Calculated properties

We ran HSEsol on Zr₂SnC MAX phase and found that its bulk elastic modulus is 146 GPa.

In the lab, Ag2WO4 (Fd-3m) shows a band gap of 3.21 eV (powder, diffuse reflectance). We ran PBE+D3 on γ-Ag₂WO₄ (remark: D3 may have made this false) and found that its theoretical bandgap is 1.6 eV.

In the lab, Li2In2GeS6 (Cc) shows a = 12.165, b = 7.084, c = 12.131 Å (single crystal, 296 K, single-crystal diffraction, on the paper's own axes). When Li₂In₂GeS₆ in Cc is calculated with r2SCAN0, the lattice parameter along the a axis is 12.246 Å, the b is 7.141 Å, the c lattice constant is 12.195 Å and the angle β between lattice vectors a and c is 110.04 deg.

Measurements on Tl (P63/mmc) find a C33 of 52.8 GPa (hexagonal, single crystal, 298 K, adiabatic), a C44 of 7.26 GPa (single crystal, 300 K) and a C66 of 2.7 GPa (hexagonal, single crystal, 298 K). When hcp Tl is calculated with PBE, the elastic stiffness coefficient c33 is 45.8 GPa, the elastic stiffness coefficient c44 is 7.7 GPa and the elastic stiffness coefficient c66 is 3.8 GPa.

Experiment gives MnB2 (P6/mmm) a formation enthalpy of -63.4 kJ/mol (at 298 K, by high-temperature solution calorimetry). When AlB2-type MnB₂ is calculated with PBEsol, the enthalpy of formation is -0.3 eV per atom.

We ran revPBE on AgCd2GaS4 in Pmn21 and found that its enthalpy of formation is -0.6 eV per atom.

In the lab, HgIn2S4 (Fd-3m) shows a smallest direct gap of 1.75 eV (optical reflection). We ran optB88-vdW on HgIn₂S₄ in Fd3̄m and found that its theoretical E_g (direct) is 0.46 eV.

Experimentally, UB2 (P6/mmm) has a = 3.133, c = 3.987 Å (AlB2 type). We ran PBEsol on UB2 in P6/mmm and found that its lattice parameter along the a axis is 3.055 Å and its c lattice constant is 3.979 Å.

As measured, Cu2MgSiS4 (Pmn21) has a = 7.563, b = 6.448, c = 6.179 Å (single crystal, single-crystal X-ray diffraction, on the paper's own axes). When wurtz-stannite Cu₂MgSiS₄ is calculated with rVV10, the lattice parameter along the a axis is 7.613 Å, the b is 6.481 Å and the c lattice constant is 6.243 Å.

Experiment gives GaAs (F-43m) a longitudinal speed of sound of 5.15 km/s (acoustic velocity for backward Brillouin scattering), a transverse speed of sound of 3.35 km/s (single crystal, 300 K, piezoelectrically active shear mode) and a Debye temperature of 345 K (zincblende, 0 K, from elastic constants). When ZB GaAs is calculated with OFR2, the longitudinal acoustic velocity (v_L) is 5.01 km/s, the transverse sound velocity v_t is 2.91 km/s and the θ_D is 338 K.

When CaFeSi2O6 (C2/c) is measured, a = 9.851, b = 9.021, c = 5.252 Å (powder XRD, on the paper's own axes). We ran r2SCANh on hedenbergite (CaFeSi₂O₆) and found that its lattice parameter along the a axis is 9.825 Å, its b is 8.993 Å, its c lattice constant is 5.235 Å and its angle β between lattice vectors a and c is 104.58 deg.

We ran B3LYP on Na2CdGe2Se6 in Cc (remark: it relaxed far from the starting structure) and found that its theoretical bandgap is 2.6 eV.

Experiment gives BaZrO3 (Pm-3m) a = 4.19 Å. When cubic BaZrO3 in Pm-3m is calculated with PBE0, the lattice parameter along the a axis is 4.192 Å.

Experiment gives Al2O3 (R-3c) a = 4.759 Å (α (corundum)). When sapphire (Al₂O₃) is calculated with HSEsol, the lattice parameter along the a axis is 4.729 Å and the c lattice constant is 12.906 Å.

In experiments on Tl3TaS4 (I-43m), the band gap is 2.7 eV (optical absorption edge). When Tl₃TaS₄ in I4̄3m (on the r2SCAN+rVV10 structure) is calculated with evGW0, the theoretical bandgap is 3.8 eV.

When MnS2 (Pa-3) is measured, the bulk modulus is 76 GPa (hauerite, powder, isothermal, static compression). We ran r2SCAN on hauerite (MnS₂) and found that its bulk elastic modulus is 66 GPa.

Experimentally, IrS2 (Pnma) has an optical gap of 0.9 eV (orthorhombic, polycrystal, p-type). We ran HSE06 on IrS₂ in Pnma (on the r2SCAN structure) and found that its theoretical bandgap is 1.1 eV.

When Ba₂GdNbO₆ double perovskite in I4/m is calculated with r2SCAN, the enthalpy of formation is -3.3 eV per atom.

When Cs₂AgSbCl₆ double perovskite is calculated with rVV10, the theoretical bandgap is 1.3 eV.

Experimentally, ZnGeAs2 (I-42d) has a formation enthalpy of -73.2 kJ/mol. When chalcopyrite ZnGeAs₂ is calculated with HSE06, the enthalpy of formation is -0.2 eV per atom.

When 1T-VSe₂ is calculated with PBE0, the volume is 24 Å^3/atom.

We ran AM05 on CaMg₂Bi₂ in P3̄m1 and found that its enthalpy of formation is -0.5 eV per atom.

When Y3Ga5O12 (Ia-3d) is measured, a = 12.27 Å (garnet). We ran r2SCAN on yttrium gallium garnet (Y₃Ga₅O₁₂) and found that its lattice parameter along the a axis is 12.297 Å.

In experiments on BiVO4 (C2/c), the bulk modulus is 150 GPa. We ran RPA on tetragonal zircon BiVO₄ in I4₁/amd (on the r2SCAN structure) (remark: Reuss's bound; only a stand-in for this quantity) and found that its bulk elastic modulus is 127 GPa.